SiGe3O8 (space group Immm) (-3% biaxial strain in the (001) plane) was studied in PBEsol+D3, where its electron band mass equals 0.34 m₀. Within PBE, AlB2 (space group P6/mmm) is found to have a ΔH_f of -0.04 eV atom⁻¹. Measurements on AlB2 (P6/mmm) find a formation enthalpy of -67 kJ/mol (hexagonal). InGa3Al2P6 (space group P-4m2) (-1% biaxial strain in the (110) plane) was studied in GFN1-xTB (tight binding), where its E(ε) − E(0) equals 1.458 meV per atom and its ⟨σ_∥⟩ (tension positive) equals -1.061 GPa. Within PBEsol, potassium lanthanum titanium oxide (KLaTi2O6) (space group #123) (+2.4% isotropic strain within the (001) plane) is found to have a volume per atom of 12.2 Å^3/atom. Within WC, Co3Fe intermetallic (space group #12) is found to have a net spin moment of 1.80 μB per atom. Within LDA, barium hydride (BaH2) (space group #62) (+2.4% axial strain along [100] at fixed cross-section) is found to have a theoretical band gap of 2.49 eV. Ca2CuO2Cl2 (space group I4/mmm) (-1% biaxial strain in the (001) plane) was studied in LDA, where its density of states N(E) averaged over approximately E_F ± 0.2 eV equals 0.110 states/eV per atom and its E(ε) − E(0) equals 2.547 meV per atom. Within PBEsol, a sheet of Bi2ScSbSe2Te4 is found to have a VBM depth below vacuum of 5.30 eV. Within PBE, tungsten cobalt silicide (W2CoSi) (space group #216) is found to have a net spin moment of 0.22 μB per atom. fluorite-type PtAl2 (space group #225) (+2% isotropic strain within the (001) plane) was studied in PBEsol, where its density of states N(E) averaged over approximately E_F ± 0.2 eV equals 0.399 states/eV per atom, its Fermi-surface average of v_F equals 9.761 10⁵ m/s, its E(ε) − E(0) equals 6.950 meV per atom and its ⟨σ_∥⟩ (tension positive) equals 3.362 GPa. Within revPBE+D3(BJ), Cl6 Cs1 Ge2 Rb1 (space group #6) is found to have a theoretical band gap of 3.77 eV. Within WC, barium scandium tantalum oxide (Ba2ScTaO6) (space group #123) is found to have a theoretical E_g^dir of 1.220 eV. Measurements on Ba2ScTaO6 (Fm-3m) find a band gap of 4.66 eV (powder, diffuse reflectance).